First-principles data

When the nickel scandium gallium oxide NiSc2GaO6 (P-6m2, hexagonal) is calculated with the learned potential PET-OMATPES, at its own relaxed structure and not DFT's, the volume after relaxation with a machine learning potential is 10.85 Å³ per atom, the formation energy from a machine learning potential at its own optimized geometries is -2.641 eV per atom and the ΔE_MLIP vs. competing phases (all phases MLIP-relaxed) is 62 meV per atom.
When Al3O2 (P-3m1) is calculated with DFT-r2SCAN, the net magnetic moment μ is 0.00 μB per atom.
When the gallium chromium selenide GaCrSe2 (R-3m, rhombohedral) is calculated with DFT-r2SCAN (remark: the magnetic order is undecided), the net magnetic moment μ is 0.77 μB per atom.
We ran DFT-HSE06 on PdICl (P21212) and found that its calculated band-gap energy is 1.41 eV.
When CdAu2O4 (I41/a) is calculated with r2SCAN+rVV10, the volume per atom is 12.5 Å³ per atom.
When MnAuSb (F-43m) is calculated with DFT-r2SCAN, the bulk modulus B_0 is 87 GPa.
When CsRbZrF6 (R3) is calculated with DFT-HSE06, the calculated band-gap energy is 9.09 eV.
We ran DFT-r2SCAN on BeB11C3 (Cm, monoclinic) and found that its crystal density is 2.42 g/cm^3, its E_coh is 6.31 eV per atom and its electronic density of states at the Fermi level N(E_F) is 0.21 per eV per atom.
When the lanthanum copper antimonide La4Cu3Sb8 (I-42m, tetragonal) is calculated with r2SCAN+rVV10, the formation enthalpy is -0.89 eV per atom.
We ran DFT-r2SCAN on the iron indium aluminum hydride Fe6InAlH2 (Fm-3m, cubic) and found that its largest atomic magnetic moment is 2.45 Bohr magnetons, its magnetization is 1.62 T, its absolute DOS spin polarization at E_F is 10 % and its energy change from FM to the most stable non-FM ordering is 146.7 meV per magnetic atom.
When BeSi2P2 (I41/amd, tetragonal) is calculated with DFT-r2SCAN, the crystal density is 2.42 g/cm^3, the decomposition energy (negative if stable) is 47 meV per atom and the E_coh is 4.30 eV per atom.
We ran DFT-r2SCAN on Sr2Sb2O2Se3 (C2/c, monoclinic) and found that its ε_elec from r2SCAN is 7.61.
We ran DFT-r2SCAN on the chromium nitride CrN (Imm2, orthorhombic) and found that its largest atomic magnetic moment is 2.28 Bohr magnetons, its magnetization is 0.18 T, its absolute DOS spin polarization at E_F is 21 % and its energy change from FM to the most stable non-FM ordering is -153 meV per magnetic atom. Measurements on CrN (orthorhombic antiferromagnetic, Pnma) find an ordered moment of 2.36 μB (for Cr, neutron diffraction).
We ran DFT-r2SCAN on YPtSn (P63mc) and found that its crystal density is 10.05 g/cm^3, its decomposition energy (negative if stable) is 68 meV per atom, its E_coh is 5.47 eV per atom and its electronic density of states at the Fermi level N(E_F) is 0.62 per eV per atom.
When Be2BPN4 (I-4, tetragonal) is calculated with DFT-r2SCAN, the crystal density is 3.33 g/cm^3, the decomposition energy (negative if stable) is 30 meV per atom and the E_coh is 5.73 eV per atom.
When monoclinic ZrLi2O3 is calculated with DFT-HSE06, the calculated minimum direct band gap is 5.60 eV, the crystal density is 4.19 g/cm^3 and the decomposition energy (negative if stable) is 9 meV per atom. Experimentally, ZrLi2O3 (C2/c) has a smallest direct gap of 5.5 eV (powder, UV-vis diffuse reflectance) and a density of 4.15 g/cm³.
When K2NaVO4 (Ccc2) is calculated with DFT-r2SCAN, the formation enthalpy is -2.33 eV per atom.
We ran r2SCAN+U on the rubidium nickel zirconium fluoride RbNiZrF7 (Amm2, orthorhombic) and found that its formation enthalpy is -3.31 eV per atom.
When the scandium tungsten oxide ScWO4 (P21/c, monoclinic) is calculated with r2SCAN+U, the crystal density is 6.90 g/cm^3 and the decomposition energy (negative if stable) is 28 meV per atom.
When intermetallic MnPd2Zn (P4/mmm, tetragonal) is calculated with DFT-r2SCAN, the volume per atom is 14.3 Å³ per atom.
We ran DFT-r2SCAN on the lithium neodymium ruthenium oxide LiNd2RuO6 (P21/c, monoclinic) and found that its crystal density is 6.81 g/cm^3 and its decomposition energy (negative if stable) is -46 meV per atom.
We ran DFT-r2SCAN on the iron copper beryllium silicide Fe3CuBe2Si2 (P-4m2, tetragonal) (no spin) and found that its formation enthalpy is -0.14 eV per atom.
We ran DFT-PBE on the cesium strontium yttrium chloride CsSrYCl6 (P312, trigonal) and found that its formation enthalpy is -2.39 eV per atom.
We ran r2SCAN+U+rVV10 on MoScI2Br4 (Pmma, orthorhombic) and found that its crystal density is 4.44 g/cm^3 and its decomposition energy (negative if stable) is 40 meV per atom.